Computed values

We ran r2SCAN+rVV10 on SrTeSe3 (Pnma) and found that its bulk modulus is 50 GPa. When NiRh3 (Pmmn) is calculated with r2SCAN meta-GGA, the bulk modulus is 231 GPa. We ran r2SCAN+rVV10 on Cs2Ga2Te5 (C2/c) and found that its bulk modulus is 14 GPa. We ran r2SCAN+rVV10 on Ba3GeO (Im-3) and found that its bulk modulus is 43 GPa. We ran r2SCAN+rVV10 on Cs4Hf5O12 (P-3m1) and found that its bulk modulus is 82 GPa. We ran r2SCAN+U on Sr5Cu2O8 (I4/mmm) and found that its bulk modulus is 106 GPa. When Ca3In4Ga2As6 (C2/m) is calculated with r2SCAN meta-GGA, the bulk modulus is 55 GPa. When NaTi3C2O2 (R-3m) is calculated with r2SCAN meta-GGA, the bulk modulus is 184 GPa. When SrY2Al2Ge2Te3 (Cm) is calculated with r2SCAN+rVV10, the bulk modulus is 50 GPa. When Ti7In2B12 (P-6m2) is calculated with r2SCAN meta-GGA, the bulk modulus is 201 GPa. We ran r2SCAN+rVV10 on Ta4AsSe (Pmma) and found that its bulk modulus is 96 GPa. When NaZn6Mo16TcO56 (P1) is calculated with r2SCAN meta-GGA, the bulk modulus is 13 GPa. We ran r2SCAN meta-GGA on Nb3Ga (P4/mmm) and found that its bulk modulus is 170 GPa. Experiment gives Nb3Ga (Pm-3n) a bulk modulus of 198 GPa (powder). We ran r2SCAN+rVV10 on K2Li6ThTe6 (R-3) and found that its bulk modulus is 28 GPa. We ran DFT (PBEsol) on Th2Ru2In (P4/mbm) and found that its bulk modulus is 124 GPa. When NaSrAlH2F4 (P321) is calculated with r2SCAN+rVV10, the bulk modulus is 40 GPa. When Sr2Th2FeIr5 (C2/m) is calculated with r2SCAN meta-GGA, the bulk modulus is 105 GPa. When Th2O2S (P-3m1) is calculated with r2SCAN meta-GGA, the bulk modulus is 149 GPa. When Li2ZnF4 (Fd-3m) is calculated with DFT (PBEsol), the bulk modulus is 69 GPa. When Sc8ThN9 (P-3m1) is calculated with r2SCAN meta-GGA, the bulk modulus is 203 GPa. When Be7H4Te5 (P1) is calculated with r2SCAN+rVV10, the bulk modulus is 49 GPa. When Zr2Co3Al (P6_3/mmc) is calculated with r2SCAN meta-GGA, the bulk modulus is 134 GPa. We ran r2SCAN meta-GGA on Mg2PN3 (Cmc21) and found that its bulk modulus is 162 GPa. When Pb2Ru2O7 (Fd-3m) is calculated with r2SCAN meta-GGA, the bulk modulus is 146 GPa.